## trigonal Sr2MgTe3 in #164
r2SCAN meta-GGA results
density: 4.787 g/cm³
average nearest-neighbor distance: 3.188 angstrom
lattice constant a: 4.556 angstrom
lattice parameter c: 11.24 angstrom
avg. NN distance at the Te site (6 neighbors): 3.233 angstrom

## trigonal Re2MoS5Te in #156
rVV10 results
density: 7.141 g/cm³
average nearest-neighbor distance: 2.467 angstrom
lattice constant a: 3.272 angstrom
lattice parameter c: 18.97 angstrom
avg. NN distance at the Re site (6 neighbors): 2.516 angstrom

## monoclinic BeCd2STe2 in #8
r2SCAN meta-GGA results
density: 5.299 g/cm³
average nearest-neighbor distance: 2.382 angstrom
lattice constant a: 13.91 angstrom
unit-cell edge length b: 4.243 angstrom
lattice parameter c: 6.092 angstrom
cell angle beta (conventional cell): 114.7 deg

## orthorhombic MnCu2SiS4 in #31
HSE06 hybrid DFT results
density: 3.718 g/cm³
average nearest-neighbor distance: 2.219 angstrom
lattice constant a: 7.553 angstrom
unit-cell edge length b: 6.455 angstrom
lattice parameter c: 6.199 angstrom
average distance d_avg from Mn to the 4 nearest atoms: 2.452 angstrom
expt.: density 3.7431 g/cm³ (orthorhombic, calculated from X-ray cell), a = 7.543, b = 6.446, c = 6.193 Å (single crystal, 293 K, single-crystal X-ray diffraction, on the paper's own axes)

## rhombohedral chromium(VI) fluoride in #148
r²SCAN+rVV10 results
density: 3.272 g/cm³

## orthorhombic TaWNb2C4 in #25
r2SCAN meta-GGA results
density: 11.04 g/cm³
average nearest-neighbor distance: 2.222 angstrom
lattice constant a: 3.008 angstrom
unit-cell edge length b: 5.719 angstrom
lattice parameter c: 5.233 angstrom
avg. NN distance at the Nb site (6 neighbors): 2.274 angstrom

## orthorhombic RuPtGeSi in #26
r2SCAN meta-GGA results
density: 11.12 g/cm³
average nearest-neighbor distance: 2.432 angstrom
lattice constant a: 3.220 angstrom
unit-cell edge length b: 6.449 angstrom
lattice parameter c: 5.709 angstrom
avg. NN distance at the Ru site (10 neighbors): 2.669 angstrom

## Sc4AlN5 in I4/m
HSE06 hybrid DFT results
density: 4.275 g/cm³
average nearest-neighbor distance: 2.157 angstrom
lattice constant a: 6.960 angstrom
lattice parameter c: 4.440 angstrom
avg. NN distance at the Al site (6 neighbors): 2.159 angstrom

## MgBeGe2Sb4 in I-4
r2SCAN meta-GGA results
density: 4.872 g/cm³
average nearest-neighbor distance: 2.567 angstrom
lattice constant a: 6.102 angstrom
lattice parameter c: 12.19 angstrom
avg. NN distance at the Sb site (4 neighbors): 2.644 angstrom

## triclinic RbTaOIBr3 in #1
r²SCAN+D3(BJ) results
density: 5.107 g/cm³
average nearest-neighbor distance: 2.493 angstrom
lattice constant a: 3.939 angstrom
unit-cell edge length b: 7.220 angstrom
lattice parameter c: 8.017 angstrom
mean nearest-neighbour distance of Br: 2.558 angstrom

## hexagonal BaMg3Te4 in #194
r2SCAN meta-GGA results
density: 4.976 g/cm³
average nearest-neighbor distance: 3.056 angstrom
lattice constant a: 4.361 angstrom
lattice parameter c: 29.20 angstrom
average Te-site bond length (first coordination sphere): 3.017 angstrom

## monoclinic Hg3ZnS3Se in #6
HSE06 hybrid DFT results
density: 6.954 g/cm³
average nearest-neighbor distance: 2.478 angstrom
lattice constant a: 6.768 angstrom
unit-cell edge length b: 4.121 angstrom
lattice parameter c: 7.212 angstrom
cell angle beta (conventional cell): 90.34 deg

## cubic spinel zinc gallium oxide, -1.5% uniaxial strain along [110]
HSE06 hybrid DFT results
density: 6.204 g/cm³
average nearest-neighbor distance: 1.974 angstrom
shortest bond length from Ga to its first coordination sphere: 1.979 angstrom
longest Ga–neighbour distance in the first coordination sphere: 1.999 angstrom
avg. transverse strain εT: 0.441 %
expt.: unstrained ZnGa2O4 (Fd-3m): density 6.1544 g/cm³

## MgZrN2 in Pnma
r2SCAN meta-GGA results
density: 4.488 g/cm³
average nearest-neighbor distance: 2.103 angstrom
lattice constant a: 6.426 angstrom
unit-cell edge length b: 4.468 angstrom
lattice parameter c: 7.399 angstrom
avg. NN distance at the Zr site (5 neighbors): 2.158 angstrom

## Hf5VPd4 in Cmmm
r2SCAN meta-GGA results
density: 12.36 g/cm³
average nearest-neighbor distance: 2.803 angstrom
lattice constant a: 4.845 angstrom
unit-cell edge length b: 15.69 angstrom
lattice parameter c: 4.840 angstrom
average distance d_avg from V to the 8 nearest atoms: 3.011 angstrom

## cubic HfAl7 in #225
r2SCAN meta-GGA results
density: 4.581 g/cm³
average nearest-neighbor distance: 2.866 angstrom
lattice constant a: 8.106 angstrom
avg. NN distance at the Al site (12 neighbors): 2.866 angstrom